DFT results

Sc<sub>4</sub>TiTaC<sub>5</sub> (Cm), dilute O solute by r²SCAN => ΔH<sub>sol</sub>(O on C site) -6.58 eV, solution energy of O on the C site at saturation 0.27 eV, misfit volume of substitutional oxygen on the carbon sublattice -1.8 Å^3
KBiO<sub>3</sub> (Cmcm) by HSE06 => calculated energy band gap 2.73 eV [observed: KBiO3 (phase not stated): band gap 2.04 eV]
CdBeS<sub>2</sub> (Pna2<sub>1</sub>) by HSE06 => volume per atom 19.1 Å^3/atom
YRhGeO<sub>5</sub> (Pbam), (121) surface plane by r²SCAN => surface formation energy 1.58 J/m^2
InSiAsO<sub>6</sub> (P312) by HSE06 => calculated energy band gap 4.71 eV
Zn<sub>2</sub>In<sub>3</sub>Sn<sub>2</sub>N<sub>7</sub> (P3) by HSE06 => calculated minimum direct band gap 0.28 eV, calculated band gap including spin-orbit coupling 0.28 eV
CsBaBi<sub>2</sub>Nb<sub>3</sub>O<sub>12</sub> (R32) by r²SCAN => incompressibility 40 GPa
CuAlBO4 (Pnma) by r²SCAN+U => formation energy -2.37 eV/atom
W2C (P-31m) by r²SCAN => shear modulus 176 GPa, E 454 GPa [observed: Young's modulus 444 GPa (polycrystal, extrapolated to zero porosity from the density dependence)]
MnGa<sub>2</sub> (P-1) by r²SCAN => formation energy -0.10 eV/atom
Ni<sub>4</sub>Ge<sub>3</sub>Si (P2<sub>1</sub>/m), (210) surface plane, NM calculation by r²SCAN => surface formation energy 1.53 J/m^2
KAcTe<sub>2</sub> (R-3m) by r²SCAN+rVV10 => formation energy -1.76 eV/atom
LaSiO<sub>3</sub> (P2<sub>1</sub>/c) by r²SCAN => volume per atom 17.7 Å^3/atom
Zn<sub>15</sub>PdSn<sub>8</sub>O<sub>32</sub> (P-1) by r²SCANh => magnetic moment per atom 0.00 Bohr magnetons per atom
Rh<sub>15</sub>Pt<sub>8</sub>Sn<sub>5</sub> (R-3m) by r²SCAN => ρ 14.48 g/cm3, cohesion energy 5.35 eV/atom, DOS at E<sub>F</sub> 0.853 per eV per atom
Ga2Al4O9 (C2/m) by a fit to the RPA's screening (on r²SCAN's bands) => inverse screening radius 1.46 Å⁻¹